Calculated properties

InBiNi2O6 (R3) was studied in PBEsol, where its calculated VBM–CBM gap equals 0.00 eV.
Within SCAN, GaAl2N3 (P3m1) is found to have a calculated VBM–CBM gap of 3.37 eV. When GaAl2N3 (alloy, P63mc) is measured, the band gap is 4.87 eV (film, optical transmittance and reflectance).
FeLa2BiO6 (R-3) ([1-100] axis strained uniaxially by +0.8%) was studied in PBE (remark: doubtful: the gap is so narrow that the bands may be crossed or inverted), where its calculated VBM–CBM gap equals 0.14 eV.
Pb2ZrGeN4 (Cm) (-3% biaxial strain parallel to (100)) was studied in HSE06@PBE, where its calculated VBM–CBM gap equals 2.26 eV.